Simulation summary

In<sub>3</sub>P<sub>2</sub>Sb in P3m1, with the lattice vectors of In<sub>3</sub>P<sub>2</sub>As by mTASK → computed band gap 0.49 eV
zirconium titanium zinc silicide Zr<sub>3</sub>Ti<sub>3</sub>Zn<sub>2</sub>Si in P-62m by r²SCAN → computed band gap 0.00 eV
Sn<sub>2</sub>HfSiO<sub>6</sub> in R3 by vdW-DF-cx → computed band gap 2.13 eV
LaCl<sub>2</sub>I in R-3m by vdW-DF-cx → computed band gap 2.29 eV
platinum silver sulfide Pt<sub>2</sub>AgS<sub>3</sub> in P-3m1 by r²SCAN+SOC → computed band gap 0.42 eV
hexagonal zinc telluride in P6<sub>3</sub>mc, biaxially strained by +2.4% in the (0001) plane, cell otherwise fixed by HSE06 → computed band gap 2.04 eV [experimental value: ZnTe (P63mc): band gap 2.3 eV (nanostructure, micro-photoluminescence of single nanowires at room temperature)]
NbAg4 in I4/m, -3% biaxial strain in the (001) plane by HSE06 → computed band gap 0.00 eV
manganese zinc selenide MnZnSe<sub>2</sub> in P-4m2 by HSEsol (remark: not the ground state) → computed band gap 1.68 eV
Ta<sub>2</sub>Nb<sub>5</sub> intermetallic in I4/mmm by HSE06 → computed band gap 0.00 eV
Mo3Rh2Co in P-6m2, at 2 GPa by PBEsol → computed band gap 0.00 eV
AlGeO<sub>3</sub> in P-31m by LDA → computed band gap 3.33 eV
β-Sn in I41/amd, +1.2% biaxial strain in the (100) plane by HSE06 → computed band gap 0.00 eV [experimental value: unstrained Sn (I41/amd): band gap 0 eV (a metal, no gap)]